Simulation summary

We ran DFT-HSE06 on Ag3PSe4 (space group #121) and found that its volume is 25.5 Å³/atom.
We ran DFT-r2SCAN on cesium tetrabromogallate (CsGaBr4) (space group #33) and found that its volume is 39.1 Å³/atom.
When AcFeO3 (space group Imma) is calculated with DFT-r2SCAN, the volume is 12.6 Å³/atom.
We ran DFT-r2SCAN on ScRh3Ga2 (space group #65) and found that its volume is 14.4 Å³/atom.
When K2Ni2(SO4)3 (space group #198) is calculated with r2SCAN+U, the volume is 12.6 Å³/atom. Experimentally, K2Ni2(SO4)3 (P213) has a volume of 12.55 Å³/atom (diffraction).
When BaMgPt2O6 (space group #162) is calculated with DFT-r2SCAN, the volume is 15.0 Å³/atom.
When Hf2Ru3Sb2 (space group #160) is calculated with optB86b-vdW, the volume is 18.1 Å³/atom.
We ran DFT-r2SCAN on Ti3GaC2 (space group P63/mmc) and found that its volume is 12.5 Å³/atom.
We ran DFT-HSE06 on LaBiThO2 (space group #107) and found that its volume is 21.7 Å³/atom.
We ran r2SCANh on Ca6La6ScGa6Al6Hf6SbO48 (space group #148) and found that its volume is 12.9 Å³/atom.
When ScAsS3 (space group #11) is calculated with DFT-r2SCAN, the volume is 22.3 Å³/atom.
We ran DFT-r2SCAN on ZrBe2 (space group #194) and found that its volume is 13.6 Å³/atom.